Simulation summary

At the MACE-MPA-0+D3(BJ) (machine-learned potential) level, Al1 Cl6 In1 (space group #15) shows a volume of 25 Å³/atom. According to r2SCAN+rVV10, Rh2 V3 (space group #15) has a volume of 13 Å³/atom. According to GGA-PBEsol, Ba2 Cu1 Fe1 O3 S1 (space group #129) (-2.4% equibiaxial strain in (100)) has a volume of 15 Å³/atom. According to GGA-PBEsol, In4 N2 P1 Sb1 (space group #38) has a volume of 22 Å³/atom. According to r2SCAN+D3(BJ), C4 O2 Se4 (space group #14) (under an applied pressure of 1.5 GPa) has a volume of 17 Å³/atom. At the DFT-LDA level, Sn1 Zr2 (space group #139) shows a volume of 22 Å³/atom. According to GGA-PBEsol, α-quartz silicon(IV) oxide has a volume of 13 Å³/atom. As measured, it has a volume of 12.56 Å³/atom (298 K, diffraction). At the r²SCAN level, Al1 Ge1 Mn6 (space group #187) (remark: not the ground state) shows a volume of 14 Å³/atom. According to HSE, rhombohedral zinc orthogermanate (uniaxial [0001] strain of -1%) has a volume of 13 Å³/atom. In experiments on unstrained Zn2GeO4 (R-3), the volume is 13.41 Å³/atom (diffraction). At the r²SCAN level, WO₃ (tungstia) (space group #113) shows a volume of 14 Å³/atom. In the lab, WO3 (P21/c) shows a volume of 13.22 Å³/atom (diffraction). At the GGA-PBEsol level, Al2 As5 B2 Ga1 (space group #160) shows a volume of 19 Å³/atom. According to GGA-PBEsol, Ag1 Cu1 Ta1 (space group #129) (uniaxial [100] strain of -1.5%) has a volume of 15 Å³/atom. At the Stillinger-Weber (force field) level, Cd3 Se1 Te4 Zn2 (space group #8) (under an applied pressure of 3 GPa) shows a volume of 29 Å³/atom. According to mBEEF, Sc4RhPt2Pd (space group R-3m) has a volume of 17 Å³/atom. At the MACE-MPA-0 (machine-learned potential) level, Cr1 Na1 Se2 (space group #164) (under an applied pressure of 1.5 GPa) shows a volume of 21 Å³/atom. Measurements on Cr1 Na1 Se2 (R-3m) at ambient pressure find a volume of 20.34 Å³/atom (4 K, diffraction). According to GGA-PBEsol, Al3 As2 In1 N2 (space group #8) (under an applied pressure of 6 GPa) has a volume of 16 Å³/atom. At the SCAN level, TaP (tantalum monophosphide) (space group #109) (+1.5% equibiaxial strain in (100)) shows a volume of 16 Å³/atom. According to r²SCAN, Au2 Ta3 V1 (space group #1) has a volume of 17 Å³/atom. According to GGA-PBEsol, Co2 In3 (space group #164) has a volume of 17 Å³/atom. At the r²SCAN level, Ge4 Si7 Sn1 (space group #8) (-2% equibiaxial strain in (010)) shows a volume of 21 Å³/atom. According to r2SCAN+SOC, Nb1 Ta1 (space group #141) has a volume of 18 Å³/atom. At the PET-OMat-S (machine-learned potential) level, Ti4NO (space group I41md) shows a volume of 12 Å³/atom. According to r²SCAN, Sc2Pt8P (space group P4/mmm) has a volume of 16 Å³/atom. At the PET-OMAD-S (machine-learned potential) level, C7 Si1 (space group #8) shows a volume of 7 Å³/atom. According to r²SCAN, Sc2PdSb3 (space group P-4m2) (-1.5% biaxial strain in the (001) plane) has a volume of 22 Å³/atom. At the r²SCAN level, Pd1 Sc1 Sn1 (space group #189) (uniaxial [0001] strain of -1%) shows a volume of 19 Å³/atom. At the GGA-PBEsol level, Al8 Fe4 La1 (space group #139) (without spin polarization) shows a volume of 15 Å³/atom. At the MACE-MPA-0 (machine-learned potential) level, F6 Hg1 Mo1 (space group #148) shows a volume of 26 Å³/atom. According to MACE-MPA-0 (machine-learned potential), Ba2 Bi1 Li2 Sb1 (space group #74) has a volume of 32 Å³/atom. According to PET-OMat-S (machine-learned potential), Pb2 S3 Sn2 Te1 (space group #25) has a volume of 28 Å³/atom. At the DFT-LDA level, Ne (neon) (space group #229) (+2% equibiaxial strain in (001)) shows a volume of 14 Å³/atom. According to GGA-PBEsol, Hf1 La2 O6 Sr1 (space group #148) has a volume of 16 Å³/atom.